DFT results

LaCoNb2O7Br in #123 (ε_biax = +0.75% in the (001) plane) was studied in PBEsol, where its volume equals 14.7 Å³/atom.
Within LDA, Cs2MgGe in #63 is found to have a volume of 38.3 Å³/atom.
Cu2HgSnTe4 in #121 (under uniaxial strain of -2.4% in the [001] direction) was studied in PET-OMat-S (machine-learned potential), where its volume equals 31.0 Å³/atom.
Within PBEsol, ScBi3Ru2O9 in #12 (at 20 gigapascals) (remark: doubtful) is found to have a volume of 11.3 Å³/atom.
UCo5Si3 in #123 (ε_biax = +1.5% in the (001) plane) was studied in PBEsol, where its volume equals 12.6 Å³/atom.
Within r²SCAN, BaCaCdAs2 in #36 is found to have a volume of 28.5 Å³/atom.
Within r²SCAN, Ba2LuWO6 in #123 (under uniaxial strain of -1% in the [100] direction) is found to have a volume of 14.6 Å³/atom.
In experiments on ZnCN2 (I-42d), the volume is 13.16 Å³/atom (293 K, diffraction). Within LDA, ZnCN2 (zinc carbodiimide) in #194 is found to have a volume of 10.1 Å³/atom.
Nb6InGa in #200 (under uniaxial strain of +1.2% in the [111] direction) was studied in PET-OMAD-S (machine-learned potential), where its volume equals 17.6 Å³/atom.
Within HSE06, LaCu4Sn2 in #140 is found to have a volume of 18.5 Å³/atom.
Within PBEsol, IrGe4 in #152 (ε_biax = -4.5% in the (0001) plane) is found to have a volume of 16.3 Å³/atom.
Within PBEsol, BeCu2PbTe4 in #5 is found to have a volume of 27.1 Å³/atom.